DFT results

Compound; Space group; Case; observed; Method; Remark; Result
tetragonal cesium perrhenate; I41/amd, no. 141; -; CsReO4 (Pnma): formation enthalpy -1076 kJ/mol, or -1.859 eV/atom (298 K); MACE-MPA-0+D3(BJ) (machine-learned potential); -; formation energy from the elements -2.06 eV/atom
Li2PdH4; I4/mmm, no. 139; +3% (001) biaxial strain; -; HSE06@PBE; -; calculated min. direct gap 3.290 eV
WMoN2; P3m1; +1.5% uniaxial strain along [0001]; -; PBEsol; -; "cell parameter a 2.887 Å; c-axis lattice parameter 6.405 Å; volumetric mass density 11.06 g/cc; average nearest-neighbor distance 1.998 Å; smallest first-neighbour distance of nitrogen 1.987 Å; longest N bond length in the first coordination shell 2.062 Å"
PbCo2CO; Fmmm; -; -; RPBE; doubtful: it includes the strain energy of another functional's geometry; formation energy from the elements 0.13 eV/atom
lanthanum scandate; C2/m, no. 12; at 6 gigapascals; LaScO3 (Pnma) at ambient pressure: volume 13.31 Å³/atom (diffraction); CHGNet 0.3.0 (machine-learned potential); -; cell volume per atom 13.6 Å^3/atom
YNbCoAu; Amm2; at 6 GPa; -; r2SCAN; -; "D(E) averaged from about 0.2 eV below to about 0.2 eV above EF 0.446 states/eV per atom; ⟨vF⟩ 3.839 10⁵ m/s"
3C-silicon carbide; -; -2% (111) biaxial strain; unstrained SiC (3C (zinc blende), F-43m): highest zone-centre phonon 797.5 cm⁻¹ (292 K, FTIR reflectance); PBE; without LO-TO splitting; highest phonon wavenumber at q = 0 (without LO–TO splitting) 817 cm⁻¹
NaCoPd2Si2; Imm2, no. 44; -; -; PBE; -; magnetic moment per atom 0.00 μB per atom